Computed values

| Crystal | Space group | Case | experiment | Theory | Cell volume per atom [Å³ per atom] |
|---|---|---|---|---|---|
| SrNi2Ge2 | #139 | - | - | r2SCAN+SOC | 17.8 |
| TiAuAl | #187 | - | - | LDA | 15.8 |
| NbS | #63 | - | NbS (P-6m2): volume 15.55 Å³/atom (diffraction) | optB86b-vdW | 15.5 |
| AlB3P4 | #8 | +0.8% biaxial strain in the (010) plane | - | GFN1-xTB (tight binding) | 14.4 |